DD-PBE0 predicts that CsKRb2Li4Te4 [#107] ((001)-plane biaxial strain: -0.75%) has a calculated minimum direct energy gap of 3.716 eV.
HSE06 gives Zn2GaNO2 [#36] a calculated minimum direct energy gap of 2.641 eV.
HSE06 predicts that zinc-blende BAs (strained +1.12% in shear between [110] and [001]) has a calculated minimum direct energy gap of 3.983 eV. In the lab, unstrained BAs (zinc blende, F-43m) shows a smallest direct gap of 4.12 eV (300 K, spectroscopic ellipsometry).
HISS+SOC predicts that tetragonal BaTiO3 (-2.4% biaxial strain parallel to (110), zero out-of-plane strain) has a calculated minimum direct energy gap of 4.222 eV. Measurements on unstrained BaTiO3 (tetragonal, P4mm) find a smallest direct gap of 3.13 eV (single crystal, 298 K, from k^2 extrapolation, optical absorption edge).
r2SCAN predicts that ordered Ge0.5Si0.5C [#115] ((001)-plane biaxial strain: +3%) has a calculated minimum direct energy gap of 2.048 eV.
BLYP predicts that ordered Cd0.25Zn0.75O [#115] has a calculated minimum direct energy gap of 0.422 eV. Measurements on Cd0.25Zn0.75O (alloy, P63mc) find a band gap of 2.46 eV (film, near-band-edge luminescence).
PBEsol predicts that Ba2AuBi [Fm-3m] (on the lattice of Ba2AuSb) has a calculated minimum direct energy gap of 0.700 eV.
DD-RSH-CAM predicts that Ga3Al2P2Sb3 [#160] has a calculated minimum direct energy gap of 0.708 eV.
PBEsol gives SnTiF6 [Fm-3m] a calculated minimum direct energy gap of 2.535 eV.
HSE06 predicts that Sn2AlNbO6 [Pmm2] has a calculated minimum direct energy gap of 2.144 eV.
r2SCAN predicts that InAl5PAs5 [#25] has a calculated minimum direct energy gap of 1.716 eV.
LDA predicts that PbGeTeO6 [P312] has a calculated minimum direct energy gap of 2.452 eV.
HLE16 predicts that MgCdSi2As4 [#82] has a calculated minimum direct energy gap of 1.347 eV.
HSE06 gives CdGa2Se4 [P-42m] (on the lattice of ZnGa2Se4) a calculated minimum direct energy gap of 2.179 eV. In experiments on unstrained CdGa2Se4 (I-4), the smallest direct gap is 2.5 eV (photoconductivity).
B3PW91 gives ordered Sc0.5Al0.5N [#12] ([100] axis strained uniaxially by -1%) a calculated minimum direct energy gap of 3.267 eV.
r2SCAN predicts that Ba2SrPbS4 [P2/m] has a calculated minimum direct energy gap of 2.819 eV.